Calculated properties

MAX-phase Ta2GaC, biaxial ε_∥ = -2%, (0001) plane by PET-MAD-S 1.6 (machine-learned potential) => volume per atom 13.8 Å^3/atom
AgFe2SbTe4 (Aem2) by DFT-r2SCAN (remark: not the ground state) => volume per atom 31.7 Å^3/atom
Mg4In4Ga (Cm) by DFT-PBEsol => volume per atom 22.1 Å^3/atom
C6H6Br2As2O (P-1) by rVV10 => volume per atom 14.8 Å^3/atom
TaV3B4 (Cm), atomic ordering with Imm2 symmetry by DFT-r2SCAN => volume per atom 9.6 Å^3/atom
rocksalt indium mononitride (Fm-3m) by GFN1-xTB (tight binding) => volume per atom 14.3 Å^3/atom [measured: InN (P63mc): volume = 15.39 Å³/atom (diffraction)]
TiCo5 (F-43m) by EAM (force field) => volume per atom 12.4 Å^3/atom
PbRhF6 (R-3m) by SevenNet-0 (machine-learned potential) => volume per atom 13.9 Å^3/atom
dihafnium selenide (P63/mmc) by DFT-r2SCAN => volume per atom 20.9 Å^3/atom
ordered YTe0.5S0.5 (R-3m) by DFT-HSE06 => volume per atom 24.8 Å^3/atom
AuCuBi2O2Se2 (P-4m2) by DFT-PBEsol => volume per atom 17.7 Å^3/atom
ordered Zr0.5Ti0.5NiSi (R3m) by LAK => volume per atom 15.7 Å^3/atom
MgRh5P (P4/mmm) by SevenNet-l3i5 (machine-learned potential) => volume per atom 14.8 Å^3/atom
Zr2NiSi (Pmma) by DFT-r2SCAN => volume per atom 17.2 Å^3/atom
HfAlGe (Cmcm) by DFT (LDA) => volume per atom 17.1 Å^3/atom
YbPd2 (Fd-3m) by DFT-PBEsol (remark: doubtful: two programs disagree under PBEsol) => volume per atom 18.1 Å^3/atom
Zr3Ga4 (Immm) by DFT-r2SCAN => volume per atom 18.6 Å^3/atom
ordered Zr0.75Ti0.25O2 (I-42m), biaxial ε_∥ = -0.8%, (001) plane by DFT-HSE06 => volume per atom 10.9 Å^3/atom
chalcopyrite copper indium ditelluride by SCAN => volume per atom 29.7 Å^3/atom [measured: volume = 29.33 Å³/atom (diffraction)]
SnSb3 (R-3m) by DFT-r2SCAN => volume per atom 30.7 Å^3/atom
PdNiSn2 (P4mm), biaxial ε_∥ = +4.5%, (001) plane by PET-OMat-S (machine-learned potential) => volume per atom 19.5 Å^3/atom
rhombohedral Bi2Se3 (R-3m), -0.5% uniaxial strain along [11-20] by HSE06+D3 => volume per atom 29.1 Å^3/atom [measured: unstrained Bi2Se3 (R-3m): volume = 28.38 Å³/atom (diffraction)]
HoSb2O4Cl (P4/mmm) by DFT-r2SCAN => volume per atom 15.6 Å^3/atom
NbWMn4 (P-3m1), +3% biaxial strain in the (0001) plane by DFT-r2SCAN => volume per atom 12.9 Å^3/atom
TaSn2Pt2S10 (C2/m) by rev-vdW-DF2 => volume per atom 20.7 Å^3/atom
FeCoPt6Ni6 (Cm) by DFT-PBEsol => volume per atom 12.8 Å^3/atom
A15 Cr3Ru by DFT-r2SCAN => volume per atom 12.1 Å^3/atom
AlB4NP4 (R3m), at p = 20 GPa by DFT-HSE06 => volume per atom 10.5 Å^3/atom
LuSc3In2F14 (Imm2) by PET-MAD-S 1.6 (machine-learned potential) => volume per atom 14.7 Å^3/atom
NbMnGa (P63/mmc) by DFT (LDA) => volume per atom 13.9 Å^3/atom
Ru2Pd3Pt3 (C222) by HISS => volume per atom 14.4 Å^3/atom
TlFeSe2 (C2/m), ε_[010] = -1%, uniaxial by HSE03 (remark: not the ground state; doubtful) => volume per atom 25.7 Å^3/atom [measured: unstrained TlFeSe2 (C2/m): volume = 25.75 Å³/atom (diffraction)]